Computed values

SrMgCuSi2 in I-4m2 was studied in PBEsol, where its volume per atom equals 19.1 Å3/atom.
Cs2PbCl4Br2 in I4/mmm was studied in PET-MAD-S 1.6 (machine-learned potential), where its volume per atom equals 34.3 Å3/atom.
tetragonal LaAgAlSi2 (lanthanum silver aluminum silicide) in I4mm, No. 107 was studied in PET-OMat-S (machine-learned potential), where its volume per atom equals 20.3 Å3/atom.
Within MACE-MPA-0 (machine-learned potential), CsZnBiF6 in P312 is found to have a volume per atom of 22.4 Å3/atom.
hexagonal LiIO3 in P6_3, No. 173 (at a pressure of 10 GPa) was studied in PET-MAD-S 1.6+D3(BJ) (machine-learned potential), where its volume per atom equals 10.8 Å3/atom. In the lab, LiIO3 (P63) at ambient pressure shows a volume of 13.44 Å³/atom (diffraction).
Within PBEsol, tetragonal intermetallic MgGa2Zn2 in I4/mmm, No. 139 is found to have a volume per atom of 17.3 Å3/atom.
epsilon1-Cu3Ge in Pmmn (-0.75% biaxial strain in the (001) plane) was studied in PET-OMat-S (machine-learned potential), where its volume per atom equals 12.6 Å3/atom.
Within HSE06, SrSn2S3 in I4/mmm is found to have a volume per atom of 25.6 Å3/atom.
Within PBEsol, tetragonal intermetallic NbAg4 in I4/m, No. 87 is found to have a volume per atom of 16.7 Å3/atom.
Within r2SCAN+SOC, tetragonal intermetallic ZrNi6Al in P4/mmm, No. 123 (at a pressure of 16 GPa) is found to have a volume per atom of 11.1 Å3/atom.
Y4GaSi3 in Cm was studied in PBEsol (remark: doubtful: it relaxed to a cell whose proportions differ from the given one's by over 8%), where its volume per atom equals 21.6 Å3/atom.
cubic intermetallic TaRhAgCu in F-43m, No. 216 was studied in OFR2, where its volume per atom equals 14.9 Å3/atom.
fluorite-type PtIn2 (ε_[110] = +0.75%, uniaxial) was studied in WC, where its volume per atom equals 22.0 Å3/atom. When unstrained PtIn2 (Fm-3m) is measured, the volume is 21.48 Å³/atom (diffraction).
LiAgTe in Cmme was studied in rSCAN, where its volume per atom equals 27.1 Å3/atom.
Within optB86b-vdW, cooperite (PtS) ((110) biaxial strain, ε = -1.6%) is found to have a volume per atom of 18.6 Å3/atom. Experimentally, unstrained PtS (P42/mmc) has a volume of 18.36 Å³/atom (diffraction).
Within HSE06, rhombohedral YAuSTe in R-3m, No. 166 is found to have a volume per atom of 25.4 Å3/atom.